Calculated properties

Sn2MgBr6 [C2/m] by rev-vdW-DF2 -> volume 30.7 A^3/atom
C2MgN2Se2 [P21/c], at 3 GPa by r2SCAN+D3(BJ) -> volume 16.8 A^3/atom
ordered GeS0.375Se0.5Te0.125 [P4/mmm] by PET-MAD-S 1.6 (machine-learned potential) -> volume 22.1 A^3/atom
Y5CsS8 [C2/m], (001) plane strained biaxially by -3.6% by PET-OMat-S (machine-learned potential) -> volume 26.5 A^3/atom
chalcopyrite AlCuSe2 [I-42d], (100) plane strained biaxially by -1.5% by r2SCAN -> volume 21.3 A^3/atom; vs experimental value: unstrained AlCuSe2 (I-42d): volume = 21.54 Å³/atom (diffraction)
GaMn2Mo [Fm-3m] by AM05 -> volume 12.3 A^3/atom
ZrCu2Cs2Te4 [P2], C222 ordering, 100% unlike pairs by r2SCAN -> volume 34.2 A^3/atom
Sc2LaSi4 [Immm], (001) plane strained biaxially by -0.5% by PBEsol -> volume 18.9 A^3/atom
As2Se3 [C2/m], -2% uniaxial strain along [010] by PET-OMAD-S+D3(BJ) (machine-learned potential) -> volume 21.2 A^3/atom; vs experimental value: unstrained As2Se3 (C2/m): volume = 23.13 Å³/atom (diffraction)
Bi4Te3 [R-3m] by r2SCAN+D3(BJ) -> volume 35.0 A^3/atom
AuLaTe2 [Pc] by MACE-MPA-0+D3(BJ) (machine-learned potential) -> volume 36.0 A^3/atom
NiAs-type AlAs [P63/mmc], (0001) plane strained biaxially by -1% by r2SCAN+D3(BJ) -> volume 17.5 A^3/atom; vs experimental value: unstrained AlAs (F-43m): volume = 22.67 Å³/atom (diffraction)
BiAu [P21/m] by WC -> volume 24.2 A^3/atom
C12Cl8N4S2 [C2/m], under 2 GPa pressure by vdW-DF-C09 -> volume 14.5 A^3/atom
Ti5In [Cmmm], +1.5% uniaxial strain along [010] by r2SCAN -> volume 17.9 A^3/atom
HgIn4Te3 [P2/c] by PBEsol -> volume 28.9 A^3/atom
LaAlTa2O8 [P2] by PBEsol -> volume 12.0 A^3/atom
Nb4IrRhAl6 [P-3m1] by PET-OMAD-S (machine-learned potential) -> volume 15.3 A^3/atom
Fe2SrBa3Se9 [P3m1] by PET-OMat-S (machine-learned potential) (remark: not the ground state) -> volume 30.3 A^3/atom
YCo2Sb2 [I4/mmm] by PBEsol -> volume 18.7 A^3/atom
PbNiLi2O4 [P2/m] by HSE06 -> volume 10.3 A^3/atom
Co6RhRu [Pmm2] by PET-OMat-S (machine-learned potential) -> volume 11.8 A^3/atom
PbBaNCl [Pmm2], under 4.5 GPa pressure by MACE-MPA-0 (machine-learned potential) -> volume 25.6 A^3/atom
Co3MoSi5 [I-4m2] by PBEsol -> volume 13.0 A^3/atom